First-principles data

When ordered Cd₀.₅Hg₀.₅S₀.₈₇₅Se₀.₁₂₅ (space group Pm) ((001)-plane biaxial strain: +1%) is calculated with DFT-PBEsol, the a is 6.863 Å, the cell length b is 4.211 Å, the unit cell dimension c is 14.26 Å, the D_calc is 6.265 g/cm^3, the average nearest-neighbor distance is 2.547 Å and the distance from mercury to the closest atom in its first coordination shell is 2.541 Å. Measurements on SiO2 (P3221) find a volume of 13.03 Å³/atom (diffraction). When alpha-quartz SiO2 (space group P3221) is calculated with DFT (LDA), the V/N is 11 Å3/atom. When ordered Hf₀.₅Ti₀.₅WSi₂ (space group Pm) is calculated with PET-OMat-S (machine-learned potential) (remark: without LO-TO splitting), the maximum zone-center phonon frequency (no LO-TO splitting) is 427 cm⁻¹. We ran AM05 on MoW₂Si₆ (space group C222) and found that its bulk modulus is 241 GPa. When ordered Sn₀.₄Ge₀.₂Si₀.₄ (space group Imm2) is calculated with DFT-r2SCAN, the a is 4.152 Å, the cell length b is 4.206 Å, the unit cell dimension c is 29.91 Å, the D_calc is 4.657 g/cm^3 and the average nearest-neighbor distance is 2.510 Å. We ran HSE06@PBE on AlBN₂ (space group Pm) ((001)-plane biaxial strain: +2.4%) and found that its theoretical direct band gap is 4.452 eV. When Bi₄AsO₄I (space group C2/m) (uniaxial strain ∥ [100]: +1.5%) is calculated with SevenNet-l3i5 (machine-learned potential), the V/N is 21 Å3/atom. We ran DFT-r2SCAN on NbHfSi₂ (space group R-3m) and found that its V/N is 18 Å3/atom. When W₂NbC₂N (space group P3m1) ((0001)-plane biaxial strain: +2%) is calculated with DFT (LDA), the N(E) within ~0.2 eV of EF is 0.243 states/eV per atom, the strain energy per atom is 21.19 meV per atom and the half-trace of the in-plane stress tensor (compression negative) is 16.05 GPa. When La2CoMnO6 (space group Fm-3m) is calculated with DFT (LDA) (remark: doubtful), the N(E) within ~0.2 eV of EF is 0.186 states/eV per atom and the spin polarization P close to the Fermi level is 25.77 %. When Sn5ZnO6 (space group Pmm2) (+2% uniaxial strain along [010]) is calculated with PBE+D3(BJ), the strain energy per atom is 0.403 meV per atom and the uniaxial normal stress (compression negative) is 0.418 GPa. We ran DFT-PBEsol on antiperovskite Sr3SnO (space group Pm-3m) and found that its bulk modulus is 49 GPa.